Simulation summary

## CO2 [Pnma]
PBEsol+D3(BJ) results
V/N: 14 Å³/atom
expt.: CO2 (Pa-3): volume 14.82 Å³/atom (150 K, diffraction)

## TmAuGe [P6_3mc]
PBEsol results
V/N: 20 Å³/atom

## Ti2V3Mo [R-3m]
HSE06 results
V/N: 15 Å³/atom

## B-Ta2O5, -4.5% strain applied along the [100] axis
r2SCAN results
V/N: 12 Å³/atom
expt.: unstrained Ta2O5 (Pmmm): volume 12.73 Å³/atom (diffraction)